## vacancy-ordered double perovskite rubidium hexachlorotitanate(IV)
HSEsol results
formation energy per atom: -2.00 eV atom⁻¹
lab value: formation enthalpy = -1767 kJ/mol

## rhombohedral Co₆Re₆Si [R-3m]
r²SCAN results
net magnetic moment μ: 0.00 μ_B/atom

## hexagonal EuH₂B₂O₃ [P6₃cm]
r²SCAN results
calculated minimum vertical gap between the valence and conduction bands: 1.55 eV

## monoclinic (C₄H₈O₂)(Br₂) [C2/m]
r²SCAN+rVV10 results
ρ: 2.43 g/cc
signed distance to the hull of all other phases (positive above): 251 meV per atom
cohesive energy of the solid: 3.94 eV atom⁻¹

## trigonal Pd₂TeO₆ [P312]
r²SCAN results
formation energy per atom: -0.69 eV atom⁻¹

## rhombohedral FeMg₄O₅ [R-3m]
r²SCAN+U results
formation energy per atom: -2.72 eV atom⁻¹

## SrLa2O3(O2) [P63/mmc]
r²SCAN results
ρ: 5.67 g/cc
signed distance to the hull of all other phases (positive above): 111 meV per atom
cohesive energy of the solid: 5.97 eV atom⁻¹

## calcite-type indium(III) borate [R-3c]
r²SCAN results
ρ: 5.49 g/cc
cohesive energy of the solid: 5.71 eV atom⁻¹

## monoclinic LiVO3 [C2/c]
HSE results
calculated minimum vertical gap between the valence and conduction bands: 4.74 eV
lab value: band gap = 3.1 eV (powder, 295 K, diffuse reflectance)

## rhombohedral lithium metaborate (LiBO₂) [R-3m]
PBE0 results
calculated minimum vertical gap between the valence and conduction bands: 11.23 eV
ρ: 3.43 g/cc
signed distance to the hull of all other phases (positive above): 780 meV per atom
lab value: LiBO2 (P21/c): optical gap = 7.56 eV (vacuum-UV transmission cutoff), density = 2.18 g/cm³

## cubic Ru₈Ta₅Ti₃ [Pm-3m]
GGA-PBE results
modulus of elasticity in shear: 37.5 GPa
E-modulus: 107 GPa

## orthorhombic praseodymium orthoborate (PrBO₃) [Pna2₁]
GGA-PBE results
remark: 4f levels left out
calculated minimum vertical gap between the valence and conduction bands: 5.24 eV

## tetragonal NaCsS [P4/nmm]
GGA-PBE results
net magnetic moment μ: 0.00 μ_B/atom

## orthorhombic CrTaScB₆ [Pmma]
GGA-PBE results
maximum on-site magnetic moment: 1.02 μ_B
μ_0M_s: 0.00 T
abs((N_↑ − N_↓)/(N_↑ + N_↓)) at E_F: 0.0 %
energy gain of the FM state over the most stable alternative spin configuration: -17 meV per magnetic atom

## Cs3LiSn4 [P21]
r²SCAN results
ρ: 3.93 g/cc
signed distance to the hull of all other phases (positive above): 17 meV per atom
cohesive energy of the solid: 2.49 eV atom⁻¹

## rhombohedral CrLu₃O₆ [R-3]
r²SCAN+U results
remark: the magnetic order is undecided
maximum on-site magnetic moment: 2.50 μ_B
μ_0M_s: 0.27 T
energy gain of the FM state over the most stable alternative spin configuration: 0.0 meV per magnetic atom